Calculated properties

Compound; Symmetry; System; Method; Result; measured
hexagonal Sn2FeZr6; P-62m; -; r2SCAN meta-GGA; enthalpy of formation -0.38 eV/atom; -
tetragonal NaMg4As3O12; I-42d; -; r2SCAN meta-GGA; "max. k_t² 0.2 %; d33,max 1.2 pC/N; highest longitudinal piezoelectric stress constant 0.18 C/m²; max. clamped-film piezoelectric constant e31,f 0.17 C/m²; piezoelectric voltage coefficient g33 along the direction of its maximum 18.4 mV m/N; maximum piezoelectric energy-harvesting FOM (e31,f)²/(ε_0ε_r) 0.4 GPa"; -
orthorhombic CuLu3C4; Immm; -; r²SCAN, from the optical spectrum; Drude plasma frequency 3.40 eV; -
orthorhombic TiAsS; Immm; -; the learned potential PET-MAD, at its own relaxed structure and not DFT's; "MLIP-relaxed volume 16.97 Å³ per atom; formation energy from a machine learning potential at its own optimized geometries -1.084 eV/atom; MLIP energy above competing phases (MLIP-relaxed structures) 75 meV per atom"; -
hexagonal PtTh2Ge2; P6_3mc; -; PBEsol, at 300 K with vibrations; atomic volume at 300 K with phonon contributions (PBEsol) 23.84 Å³ per atom; -
CsAgPdCl6; F-43m; -; a calculation of effective masses (r²SCAN on HSE06's structure, without spin-orbit coupling); "hole effective mass in the lightest direction 2.37 m₀; mh* along the heaviest direction 2.37 m₀; vertical energy spacing from the valence band edge to the next band below 0.00 eV; minimum CB to CB+1 separation ΔE_min around the CBM 1.75 eV; smallest energy separation to the next band among states near the valence band maximum 0.00 eV; largest r²SCAN effective mass of either carrier type along any direction 2.37 m₀"; -
orthorhombic W2SBr2; Cmcm; -; r²SCAN+rVV10; net magnetization 0.00 Bohr magnetons per atom; -
perovskite barium tin oxide; -; -; G0W0@r²SCAN; "minimum over k of Ec(k) − Ev(k) in r2SCAN-based G0W0 3.43 eV; direct QP gap minus fundamental QP gap (G_0W_0 from r2SCAN) 0.46 eV"; smallest direct gap 3.1 eV (cubic perovskite, single crystal, optical transmission)
Rb4HgAs2; R-3m; -; r2SCAN meta-GGA; cell volume per atom 42.7 Å³ per atom; -
LiVPO4; P4122; -; a learned potential, quasi-harmonic to first order, on a structure that the potential relaxed and DFT didn't; "direction-averaged linear CTE at 300 K (MLIP) 9.6 ppm/K; mean linear thermal expansion coefficient from 300 to 1000 K predicted by a machine-learning potential 11.6 ppm/K; average Grüneisen parameter at 300 K from a machine-learning potential 1.35; thermal pressure coefficient at 300 K from a machine-learning potential 3.99 MPa/K; αa(300 K) from a machine-learned interatomic potential 8.7 ppm/K; MLIP-predicted axial thermal expansion coefficient αb at 300 K 8.7 ppm/K"; -
tetragonal InPd2Na; I4/mmm; -; r2SCAN meta-GGA; cell volume per atom 17.1 Å³ per atom; -
HfAs; P63/mmc; -; r2SCAN meta-GGA; resistivity ρ at 300 K 31.6 μΩ-cm; -
monoclinic Sr2Sb2O2S3; C2/m; -; r²SCAN+rVV10 with independent particles and HSE06's gap; "ε∞ (IPA) 8.31; polarization anisotropy of the absorption onset 1.24 eV; theoretical maximum solar cell efficiency for a film 500 nm thick 24.3 %; linear absorption coefficient at a wavelength of 589 nm 5.09 per μm"; -
tetragonal HfHg2Cl6; I-4; -; r²SCAN+rVV10; net magnetization 0.00 Bohr magnetons per atom; -
monoclinic Al2TcReTh2; C2/m; -; r²SCAN+rVV10; cell volume per atom 19.7 Å³ per atom; -
IrTe6Cl3; R-3c; -; r²SCAN+D4; "smallest energy separation to the next band among states near the valence band maximum 0.00 eV; hole effective mass in the lightest direction 0.66 m₀; mh* along the heaviest direction 0.93 m₀; vertical energy spacing from the valence band edge to the next band below 0.00 eV; absolute CBM offset between spin channels 0.00 eV; averaged effective mass of the heavier carrier type (electron or hole) 0.73 m₀"; -
Sr2Ge2SeS3; P21; -; r²SCAN+rVV10; calculated VBM–CBM gap 1.82 eV; -
Na3AsS4; R3c; -; r2SCAN meta-GGA; "calculated density 2.57 g/cc; E_coh 3.16 eV/atom"; -
tetragonal AlNaSiTe4; I-4; -; HSE06 hybrid DFT; "calculated smallest direct band-gap energy Eg,dir 2.26 eV; calculated SOC-corrected band gap 1.97 eV"; -
orthorhombic Be4CuSc; Cmmm; -; r2SCAN meta-GGA; "calculated density 3.65 g/cc; energy relative to competing phases -3 meV per atom; E_coh 4.07 eV/atom; DOS at the Fermi level 0.34 per eV per atom"; -
hexagonal GaAgPt3Ge; P-6m2; -; r2SCAN meta-GGA; enthalpy of formation -0.36 eV/atom; -
As2Te2Se; R-3m; temperature: 600, doping: 20; a constant relaxation time in r²SCAN; "Seebeck coefficient at 600 K and an electron concentration of 10²⁰ cm⁻³ in the constant relaxation time approximation -241 μV K⁻¹; p-type Seebeck coefficient S (CRTA, p = 10²⁰ cm⁻³, T = 600 K) 219 μV K⁻¹"; -
Cu3I2Cl; Imm2; -; HSE06 hybrid DFT; calculated VBM–CBM gap 2.47 eV; -
rhombohedral rubidium germanium chloride; R3c; -; r2SCAN meta-GGA; net magnetization 0.00 Bohr magnetons per atom; -
GaAlTe3; Cc; -; at 0 K, r²SCAN; "largest linear electro-optic coefficient at constant strain 8.79 pm/V; largest n³r at constant strain 218.4 pm/V; clamped n³r/ε in the optimal direction (ε parallel to the applied field) 18.67 pm/V"; -
cubic TiCu3Te4; P-43m; -; r²SCAN+rVV10; cell volume per atom 25.2 Å³ per atom; -
trigonal zinc acetylide; P-3m1; wavelength: 633, thickness: 10; r²SCAN, for the best-conducting or the mean polarisation; energy of the first plasmon for the polarisation of highest conductivity or averaged over polarisations 8.31 eV; -
monoclinic InSrNaO3; C2/m; -; HSE06 hybrid DFT; enthalpy of formation -1.99 eV/atom; -
tetragonal ZnCa2N2; I4/mmm; -; HSE06 with spin-orbit coupling where it matters; electron effective mass 1.19 m₀; -
LiHgBS3; P-6c2; -; r²SCAN+rVV10; "calculated density 4.48 g/cc; E_coh 3.65 eV/atom"; -
Zn4Ge3Mo3O16; Pmn21; -; r²SCANh; calculated VBM–CBM gap 2.86 eV; -
triclinic Li3ScB2O6; P-1; -; DFT (PBEsol); net magnetization 0.00 Bohr magnetons per atom; -